- Sn3O4 [P21/c], sheet, 2 layers: HSEsol computed band-gap energy 2.69 eV [lab value: Sn3O4 (P21/c): band gap 2.46 eV (powder, nanostructure, UV-vis diffuse reflectance)]
- tetragonal ZrCuSiAs [P4/nmm]: DFT (PBEsol) computed band-gap energy 0.00 eV
- monoclinic RuIr2Co [Cm], (010) slab, 4.0 Å slab: DFT (PBEsol) computed band-gap energy 0.00 eV
- Sr2CuGe2, (010) film, about 9 Å thick (on the ordered crystal's own axes): DFT (PBEsol) computed band-gap energy 0.00 eV